Calculated properties

Compound	Symmetry	System	Functional	Mean atomic volume [Å³/atom]	experimental value
monoclinic W<sub>2</sub>Mo<sub>2</sub>S<sub>7</sub>Se	Pm	-	PBE+D3(BJ)	18	-
orthorhombic MgMnSn<sub>2</sub>H<sub>6</sub>	Amm2	-	MACE-MPA-0 (machine-learned potential)	14	-
tetragonal ZrWC<sub>2</sub>	P4/mmm	-	PBE	12	-
tetragonal ordered Sc<sub>0.5</sub>Al<sub>0.5</sub>N	P4/mmm	biaxially strained by -1.6% in the (110) plane	PBEsol	10	-
trigonal Ge<sub>2</sub>SbInTe<sub>5</sub>	P3m1	-	rVV10	32	-
orthorhombic TaMo<sub>2</sub>	Fmmm	biaxially strained by +0.75% in the (001) plane	MACE-MPA-0 (machine-learned potential)	17	-
cubic BaBrI	F-43m	P = 4 GPa	r2SCAN	39	-
tetragonal CaPbRu<sub>2</sub>O<sub>6</sub>	I-42m	-	PBE	12	-
InGaAlN3	P3m1	-1.2% uniaxial strain along [0001]	PBEsol	12	-
monoclinic PtPd<sub>2</sub>NiSi<sub>4</sub>	Pm	-	PET-OMat-S (machine-learned potential)	14	-
B2 NiAl	-	biaxially strained by +1% in the (001) plane	MACE-MPA-0 (machine-learned potential)	12	unstrained NiAl (Pm-3m): volume = 11.96 Å³/atom (diffraction)
HfTi3O8	P2	-1% uniaxial strain along [001]	GFN1-xTB (tight binding)	10	-